Simulation summary

compound	symmetry	method	remark	result	measured
wulfenite (PbMoO4)	I41/a	BLYP	-	a-axis length 5.578 angstrom; c lattice constant 12.517 angstrom	a = 5.41, c = 12.08 Å
rock-salt LaS	-	revPBE+D3	-	a-axis length 5.793 angstrom	a = 5.854 Å (diffraction)
Ba3P3O10Cl	Pca21	HSE06	-	a-axis length 14.341 angstrom; b-axis lattice constant 5.623 angstrom	a = 14.277, b = 5.597, c = 14.159 Å (293 K, diffraction, on the paper's own axes)
δ-TiH2	Fm-3m	revTPSS	-	a-axis length 4.405 angstrom	a = 4.44 Å (fcc, made by self-propagating combustion synthesis, X-ray diffraction)
portlandite Ca(OH)2	-	r2SCAN+D3	-	a-axis length 3.567 angstrom; c lattice constant 4.766 angstrom	a = 3.593, c = 4.918 Å (hexagonal, powder, phase in biochar gasified at 600 C, XRD Rietveld refinement)
Na2In2SiS6	Cc	PBE	-	a-axis length 12.128 angstrom; b-axis lattice constant 8.020 angstrom; c lattice constant 12.462 angstrom; β angle 108.07 degrees	-
AsI3	R-3	PBE+D3	it relaxed far from the starting structure	a-axis length 7.081 angstrom; c lattice constant 20.010 angstrom	a = 7.19, c = 21.36 Å (trigonal, D0_5 type)
D023 ZrAl3	-	PBEsol	-	a-axis length 3.985 angstrom; c lattice constant 17.180 angstrom	a = 3.999, c = 17.283 Å
cubic CaTiO3	Pm-3m	r2SCAN	-	a-axis length 3.851 angstrom	a = 3.85 Å (cubic perovskite, pseudocubic)
EuZn2P2	P-3m1	RPBE	-	a-axis length 4.134 angstrom; c lattice constant 6.967 angstrom	a = 4.085, c = 7.002 Å (trigonal anti-La2O3 (CaAl2Si2) type, single crystal, 213 K, single-crystal X-ray diffraction)
klockmannite CuSe	-	MS2	-	a-axis length 3.971 angstrom; c lattice constant 17.227 angstrom	a = 3.939, c = 17.25 Å (klockmannite (covellite type))
ZnSc2S4	Fd-3m	HSE06+D3	-	a-axis length 10.377 angstrom	a = 10.483 Å (spinel)